DFT results

MnSiN₂ in Pna2₁, non-spin-polarized
functional: DFT-PBEsol
energy relative to the ferromagnetic start: 736.5 meV per Mn atom

WMo₇N₈ in P3m1
functional: DFT-PBEsol
remark: doubtful: it includes the strain energy of another functional's geometry
energy of formation: -0.61 eV per atom

MgLiSn in F-43m
functional: MS2
density of states within about 0.2 eV of the Fermi level: 0.419 states/eV per atom
mean Fermi velocity: 8.507 10⁵ m/s

MgZn₂O₃ in Cc, -4.5% [001] uniaxial strain
functional: MACE-MPA-0 (machine-learned potential)
volume: 12.1 Å³ per atom

GeSe in P63mc, at 2 GPa
functional: DFT-PBEsol
volume: 26.1 Å³ per atom
observed: GeSe (Pnma) at ambient pressure: volume = 22.57 Å³/atom (diffraction)

InVTe₄ in P6̄m2
functional: vdW-DF-cx
net moment: 0.22 μB per atom

MgCdZn₂S₄ in Pm
functional: DFT-PBEsol
volume: 21.4 Å³ per atom

simple cubic Bi in Pm-3m
functional: DFT-PBE
density of states within about 0.2 eV of the Fermi level: 0.563 states/eV per atom
mean Fermi velocity: 16.49 10⁵ m/s